DFT results

[r2SCAN+U] MgFe₂O₄ in Fd3̄m, No. 227: bandgap pressure coefficient α_P = -7.5 meV/GPa, computed volume deformation potential of the band gap a_V = 1.30 eV, computed derivative of the smallest direct gap with respect to ln V = 1.30 eV, logarithmic volume derivative of the magnetic moment = 0.04, inverse volume compressibility = 174 GPa; vs experiment: bulk modulus 170.5 GPa (spinel, 300 K, powder XRD equation of state)
[r²SCAN] AgTaWO₆ in P3̄1c, No. 163: bandgap pressure coefficient α_P = -61.8 meV/GPa, computed volume deformation potential of the band gap a_V = 3.71 eV, computed derivative of the smallest direct gap with respect to ln V = 3.59 eV, inverse volume compressibility = 60.0 GPa
[r²SCAN] CaCuO₂ in P4/mmm, No. 123: bandgap pressure coefficient α_P = -1.4 meV/GPa, computed volume deformation potential of the band gap a_V = 0.18 eV, computed derivative of the smallest direct gap with respect to ln V = -0.73 eV, logarithmic volume derivative of the magnetic moment = 0.25, inverse volume compressibility = 128 GPa; vs experiment: bulk modulus 96 GPa
[r²SCAN] Ca₂ZrSnN₄ in P2/m, No. 10: bandgap pressure coefficient α_P = 4.8 meV/GPa, computed volume deformation potential of the band gap a_V = -0.78 eV, inverse volume compressibility = 162 GPa
[r2SCAN+U] Sr₂MnSnO₆ in P4/mmm, No. 123: bandgap pressure coefficient α_P = 24.5 meV/GPa, computed volume deformation potential of the band gap a_V = -4.25 eV, computed derivative of the smallest direct gap with respect to ln V = -4.25 eV, logarithmic volume derivative of the magnetic moment = 0.50, inverse volume compressibility = 173 GPa
[r2SCAN+rVV10] PtSe₂ in R3̄m, No. 166: bandgap pressure coefficient α_P = -228 meV/GPa, computed volume deformation potential of the band gap a_V = 7.27 eV, computed derivative of the smallest direct gap with respect to ln V = 2.98 eV, inverse volume compressibility = 31.9 GPa
[r²SCAN] CuZnPtO₄ in Imma, No. 74: bandgap pressure coefficient α_P = 6.4 meV/GPa, computed volume deformation potential of the band gap a_V = -1.07 eV, logarithmic volume derivative of the magnetic moment = 0.06, inverse volume compressibility = 168 GPa
[r2SCAN+rVV10] C₆H₆CeNO₈S in P1̄, No. 2: bandgap pressure coefficient α_P = -76.0 meV/GPa, computed volume deformation potential of the band gap a_V = 2.86 eV, inverse volume compressibility = 37.7 GPa